Calculated properties

formula; symmetry; case; theory; remark; result; expt.
matlockite (PbFCl); P4/nmm; (100) surface, 4.1 Å film; HSE06; -; theoretical minimum direct band gap 4.934 eV; bulk PbFCl (P4/nmm): band gap = 5.2 eV (single crystal, reflection spectroscopy)
rhombohedral Ti4PdPt3SnSi3; #160; -; r2SCAN; -; CBM effective mass 0.65 mₑ; -
trigonal WSSe; #164; nanosheet, 1 layer thick; PBE+D3(BJ); -; hole effective mass (harmonic mean over directions) 0.470 mₑ; -
BaSeS; Cc; -; PBE; -; atomic volume 32.4 Å^3/atom; -
tetragonal Hf2ZrSnO8; #121; -; PBE; -; static relative permittivity 117.2; -
rhombohedral ordered ZnS0.5Te0.5(11-20) slab; #160; film 6.1 angstroms in thickness; HSE06@PBE; -; IP 6.06 eV; -
rhombohedral BiSb(11-20) slab; #160; film 6.7 angstroms in thickness; PBE0@PBE; -; CBM depth below vacuum 3.95 eV; -
hexagonal LiCu2Cd; #194; -; PBEsol; -; formation energy per atom 0.00 eV atom⁻¹; -
rhombohedral NaLuS2; #166; S-site Bi, substituted fraction x = 1/14; WC; -; "theoretical largest energy gap near the Fermi level 1.193 eV; theoretical gap between the highest occupied and lowest unoccupied levels 0.000 eV"; -
rhombohedral ordered GaTe0.5Se0.5; #160; nanosheet, 4L; PBE+D3(BJ); doubtful; CBM depth below vacuum 5.06 eV; -
monoclinic ordered Hf0.5Zr0.5O2(010) slab; #7; film 15.7 angstroms in thickness; PBE; -; CBM depth below vacuum 3.48 eV; -
corundum-type In2O3; #167; In-site Ga, 25% Ga doping; PBE; -; "cell parameter a 5.455 Å; c 14.45 Å; ⟨d⟩ from the doped site to its 6 NNs 2.057 Å; lattice volume change on a per-atom basis -6.532 %"; -
orthorhombic Hg2ZnTe3(010) slab; #44; film 20.6 angstroms in thickness; PBE; -; IP 4.99 eV; -
zinc-blende BeSe; -; Se-site As, substituted fraction x = 1/27; optB86b-vdW; doubtful; "net spin magnetization integrated over the cell 0.248 μB; maximum spin magnetic moment on a single atom 0.052 μB"; -
WMoS4; -; neutral W-on-Mo antisite in a sheet, 36-atom cell; BLYP; -; "theoretical largest energy gap near the Fermi level 1.708 eV; theoretical gap between the highest occupied and lowest unoccupied levels 1.708 eV"; -
monoclinic BiSc3SeTe5; #8; nanosheet, 2L; LDA; doubtful; CBM depth below vacuum 4.46 eV; -